Computed values

compound  symmetry  case  experiment  functional  magnetic moment [μB/atom]
rhombohedral Mg1 Mn4 S6  R-3  (0001) biaxial strain, ε<sub>∥</sub> = -3.6%, ε<sub>⊥</sub> = 0  -  WC  0.01
hexagonal As2 Eu1 In2  P6<sub>3</sub>/mmc  ε_[1-100] = -1%, uniaxial  unstrained As2 Eu1 In2 (hexagonal, P63/mmc): saturation moment per atom = 1.4 μB (single crystal, in a saturating field, 5 K, SQUID magnetisation)  PBEsol  1.40
Ni4TiPbO8  F-43m  on the lattice of Ni4TiGeO8  -  LDA  0.52
tetragonal Cd1 Co1 Pd2 Zr8  P4/mmm  -  -  PBE  0.06
hexagonal Mo1 S2 Se2 V1  P-6m2  +1.5% equibiaxial strain in (0001)  -  r2SCAN  0.17
tetragonal Ge1 Mn1 Te4 Tl2  I-42m  -1.2% equibiaxial strain in (001)  -  RPBE  0.00
monoclinic Co2 Ir1 Rh1  Cm  ε_[010] = +2%, uniaxial  -  TPSS  0.74
monoclinic As12 Rh2 V1  C2/c  -  -  PBE  0.00
tetragonal Co3 Rh3 Ta1 W1  P-4m2  -  -  PBE  0.07
orthorhombic Co1 Fe2 Ni1 Pd2  Amm2  ε_[010] = +1.5%, uniaxial  -  PBEsol  1.50
MnPt2Ni9  P4/mmm  -  -  PBEsol  0.82
monoclinic F2 O3 Rb2 V2  C2/m  -  -  r2SCAN  0.00
rhombohedral Mn1 Se2 Zn1  R3m  lattice fixed to that of CdMnSe<sub>2</sub>  -  PW91  1.25
monoclinic Nb2 S8 Ti1 V1  Cm  -  -  PBEsol  0.08
cubic Cu1 Ti1  Pm-3m  lattice fixed to that of CuZr  -  PBE  0.48
rhombohedral Fe3 O6 Ti1  R3  +2% equibiaxial strain in (0001)  -  PBE+U  0.40
Fe3CoNi2  P3m1  -  -  WC  1.36
orthorhombic Cr2 Cu3 F12 Na1  Cmmm  -  -  r2SCAN  0.22
rhombohedral Cl1 Cr2 P1  R3m  -  -  PBE  2.00
trigonal Se1 Te3 V1 W1  P3m1  -  -  rev-vdW-DF2  0.13
monoclinic Ba3 Ge4 O14 V2  C2  -  -  r2SCAN  0.00
Li2CuMn3O8  R3m  -  -  vdW-DF-cx  0.57
rhombohedral Bi2 Fe1 O6 Ru1  R3  -  -  vdW-DF-cx  0.37
orthorhombic Co1 Mn1 Ni5 Pt1  Pmmm  -  -  optB88-vdW  1.02
trigonal F6 Li2 Mn1  P-31c  uniaxial strain ∥ [0001]: +4.5%, transverse dimensions constant  -  PBEsol+U  0.33
orthorhombic Nb1 O8 Ti2 Zr1  C222  (010) biaxial strain, ε<sub>∥</sub> = +2.4%, ε<sub>⊥</sub> = 0  -  LDA  0.00
beta-CoAl  -  lattice fixed to that of CoFe  -  revPBE  0.00
rhombohedral Br1 N1 Na1 Ti1  R3m  -1% equibiaxial strain in (11-20)  -  PBEsol  0.22
L10 NiFe  P4/mmm  -  NiFe (alloy, Fm-3m): saturation moment per atom = 1.64 μB (magnetic induction)  optB88-vdW  1.60
cubic Heusler Mn<sub>3</sub>Ga  -  magnetic ordering: ferromagnetic  Mn3Ga (cubic D0_3, Fm-3m): saturation moment per atom = 0.133 μB (film, 300 K, on V-buffered MgO, possible atomic disorder)  LDA  0.00
CsCl-type VFe  -  lattice fixed to that of VRu  unstrained VFe (Pm-3m): saturation moment per atom = 0.41 μB (saturation magnetisation)  WC  0.41
tetragonal C1 Cr1 N2 Nb3  I4mm  at 6 GPa  -  PBE  0.29